Computed values

Mn$_2$Sc$_3$Zn (space group P4/mmm); MACE-MPA-0 (machine-learned potential); formation energy: -0.1 eV per atom
CCsFO$_3$Pb (space group P-6m2), +1.5% biaxial strain in the (0001) plane, other dimensions held; r2SCAN (remark: without LO-TO splitting); highest zone-center phonon: 1414 cm⁻¹; vs experiment: unstrained CCsFO3Pb (P-6m2): highest zone-centre phonon = 1407 cm⁻¹ (vibrational spectroscopy)
ordered In$_{0.25}$Ga$_{0.5}$Al$_{0.25}$Sb (space group P-42m), +2% biaxial strain in the (001) plane, other dimensions held; HSE06; theoretical band gap: 0.4 eV
VRhCo4 (space group F-43m); r2SCAN (remark: doubtful); formation energy: -0.1 eV per atom
ordered LiNbSe$_{1.5}$Te$_{0.5}$ (space group P3m1); RPA@r²SCAN; formation energy: -1.1 eV per atom
ThCr2Si2-type As$_2$BaRh$_2$; HSE06 (remark: without LO-TO splitting); highest zone-center phonon: 257 cm⁻¹
CuAl4 (space group R-3m), on the lattice of AgAl4; r2SCAN; phonon-limited resistivity at 300 K: 7 μΩ cm
As$_3$Ga$_2$In$_2$N (space group Cm); SG4; volume: 22 Å³ per atom
AlCo$_2$Ge$_2$ (space group P-3m1); LDA; density of states within about 0.2 eV of the Fermi level: 0.357 states/eV per atom; shear modulus (Hill average): 76.73 GPa; Young's modulus (Hill average): 199.5 GPa; elastic constant C11: 253.0 GPa; elastic constant C12: 98.28 GPa; elastic constant C13: 111.2 GPa
SrCaAu2Ga2 (space group P-3m1), +0.75% uniaxial strain along [1-100]; LAK; density of states within about 0.2 eV of the Fermi level: 0.474 states/eV per atom
D022 Al$_3$Nb, -1.6% biaxial strain in the (110) plane; MACE-MPA-0 (machine-learned potential) (remark: without LO-TO splitting); highest zone-center phonon: 401 cm⁻¹
Ag$_2$Al$_2$Mg (space group C2/m), at 1.5 GPa; HSE06 (remark: without LO-TO splitting); highest zone-center phonon: 334 cm⁻¹
Nb$_2$W (space group C2/m); HSE06; density of states within about 0.4 eV of the Fermi level: 0.785 states/eV per atom
As$_2$PSr$_3$ (space group P-62m); PET-OMAD-S (machine-learned potential); bulk modulus: 43 GPa
kesterite-type Ag$_2$GeSe$_4$Zn; r2SCAN; lattice constant a: 6.006 Å; lattice constant c: 11.01 Å; density: 5.599 g/cm³; mean distance to the nearest neighbour: 2.460 Å; mean distance from Ag to its 4 nearest neighbours: 2.652 Å
S$_3$Se$_5$Sn$_3$Ti (space group P3m1), +0.8% uniaxial strain along [1-100]; r²SCAN+D3(BJ) (remark: doubtful); energy relative to the unstrained cell: 0.548 meV/atom; uniaxial stress, positive in tension: 0.890 GPa